Simulation summary

GGA-PBEsol gives UCoSb in F-43m, No. 216 a D(E) averaged from about 0.2 eV below to about 0.2 eV above EF of 1.910 states/eV per atom, a mean carrier speed at the Fermi energy of 0.715 10⁵ m/s, a spin polarisation in the vicinity of the Fermi level of 87.41 %, a Hill-averaged shear modulus GH of 52.77 GPa, an E_VRH of 139.8 GPa and an elastic constant C11 of 269.3 GPa.
LDA predicts that HfTa2C in Cmmm, No. 65 has a D(E) averaged from about 0.2 eV below to about 0.2 eV above EF of 0.497 states/eV per atom and a mean carrier speed at the Fermi energy of 4.110 10⁵ m/s.
rev-vdW-DF2 predicts that TeO2F2 in P4/mmm has a D(E) averaged from about 0.2 eV below to about 0.2 eV above EF of 0.062 states/eV per atom.
GGA-PBEsol predicts that RuNiPtGa in F-43m, No. 216 has a D(E) averaged from about 0.2 eV below to about 0.2 eV above EF of 1.462 states/eV per atom and a mean carrier speed at the Fermi energy of 1.649 10⁵ m/s.
WC predicts that NiCu2 in P-3m1 has a D(E) averaged from about 0.2 eV below to about 0.2 eV above EF of 0.608 states/eV per atom and a mean carrier speed at the Fermi energy of 4.687 10⁵ m/s.
r²SCAN predicts that Fe7Ru in Fm-3m, No. 225 (remark: doubtful: the average over energy may be far from the value at the Fermi level itself, and can even change the other way) has a D(E) averaged from about 0.2 eV below to about 0.2 eV above EF of 0.822 states/eV per atom.
When unstrained MnSi (cubic B20, P213) is measured, the ordered moment is 0.4 μB (for Mn, 0 K). LDA gives B20 manganese monosilicide in P213, No. 198 (biaxially strained by +1% in the (110) plane) a D(E) averaged from about 0.2 eV below to about 0.2 eV above EF of 0.874 states/eV per atom, a spin polarisation in the vicinity of the Fermi level of -17.17 % and a maximum site-projected spin moment of 0.805 Bohr magnetons.
WC gives W2RuCu in P4/mmm a D(E) averaged from about 0.2 eV below to about 0.2 eV above EF of 0.611 states/eV per atom and a mean carrier speed at the Fermi energy of 4.684 10⁵ m/s.
r2SCAN+SOC predicts that Lu3In5 in Cmmm, No. 65 (lattice parameters set to Sc3In5 values) has a D(E) averaged from about 0.2 eV below to about 0.2 eV above EF of 0.411 states/eV per atom.
r²SCAN predicts that Hf6RuRh in I4/mmm, No. 139 has a D(E) averaged from about 0.2 eV below to about 0.2 eV above EF of 0.962 states/eV per atom, a Hill-averaged shear modulus GH of 61.72 GPa, an E_VRH of 160.9 GPa, an elastic constant C11 of 216.2 GPa, an elastic constant C12 of 111.3 GPa and an elastic constant C13 of 99.98 GPa.
r²SCAN gives Ir3Ni2 in I4/mmm, No. 139 (lattice parameters set to Ir3Rh2 values) a D(E) averaged from about 0.2 eV below to about 0.2 eV above EF of 1.472 states/eV per atom.
r2SCAN+rVV10 gives PbHgSe2 in Amm2 a D(E) averaged from about 0.2 eV below to about 0.2 eV above EF of 0.281 states/eV per atom and a mean carrier speed at the Fermi energy of 4.253 10⁵ m/s.